Calculated properties

Compound, Space group, System, Method, Formation energy [eV atom⁻¹], lab value
tetragonal Cu₃Ga₃SiSe₈, #81, -, r2SCAN meta-GGA, -0.6, -
cubic Rb₃SbO₃, #198, -, r2SCAN+rVV10, -1.7, -
hexagonal NbS, #187, -, DFT (PBEsol), -1.1, -
rhombohedral Li₄Ag₄Cd₃, #166, spin polarization neglected, r2SCAN meta-GGA, -0.2, -
K2RuCl6, C2/m, -, r2SCAN meta-GGA, -1.5, -
cubic Pb₂ZrTiO₆, #225, -, r2SCAN meta-GGA, -2.6, -
CuPt-ordered In₂SbAs, -, -, r2SCAN meta-GGA, -0.3, -
CdGa4Sb4Se, R3m, -, HSE06 hybrid DFT, -0.3, -
tetragonal ZrTiN₂, #123, -, r2SCAN meta-GGA, -1.9, -
tetragonal YBi(PO₄)₂, #119, -, HSE06 hybrid DFT, -2.6, -
orthorhombic BaPdIn₂, #63, -, r2SCAN+rVV10, -0.7, -
trigonal Ge₃TeSe₂, #156, -, r2SCAN+rVV10, -0.1, -
tetragonal Zr₃Ag₄Zn₂, #139, -, r2SCAN meta-GGA, -0.1, -
Tb2Al, Pnma, -, r2SCAN meta-GGA, -0.3, -
Sr2Hf3O8, C2/m, -, HSE06 hybrid DFT, -3.4, -
orthorhombic Nb₂B₃, #63, -, r2SCAN meta-GGA, -0.8, -
cubic Ti₃Zn₂O, #213, -, r2SCAN+rVV10, -1.2, -
orthorhombic HfPtGe, #62, -, r2SCAN meta-GGA, -1.0, -
monoclinic KScH₂As₂O₈, #15, -, r2SCAN+rVV10, -1.9, -
monoclinic Mo₂SeS₃, #11, -, r2SCAN+rVV10, -0.9, -
NbNiSi2, P4/nmm, -, r2SCAN meta-GGA, -0.6, -
tetragonal CaCu₂Ga₂, #129, -, r2SCAN meta-GGA, -0.3, -
monoclinic Nb₂PdS₆, #12, -, r2SCAN+rVV10, -1.0, -
orthorhombic Hf₂NiN, #63, -, r2SCAN meta-GGA, -1.1, -
tetragonal MgCdZn₂O₄, #121, -, r2SCAN meta-GGA, -1.8, -
cubic BiNiTe, #198, -, r2SCAN+rVV10, -0.2, -
orthorhombic AgZnGaSe₃, #20, -, r2SCAN meta-GGA, -0.6, -
orthorhombic Cu₂HgSiS₄, #31, -, r2SCAN meta-GGA, -0.5, -
CaSi2O5, Pbam, -, r2SCAN meta-GGA, -3.0, CaSi2O5 (P-1): formation enthalpy = -2483 kJ/mol (by high-temperature oxide melt calorimetry)
12R-Rb₂LiFeF₆, -, -, r2SCAN+U, -3.0, -
SmFeAl4, P21/m, -, r2SCAN meta-GGA, -0.3, -
tetragonal Mn₃GeC, #140, -, r2SCAN meta-GGA, -0.1, -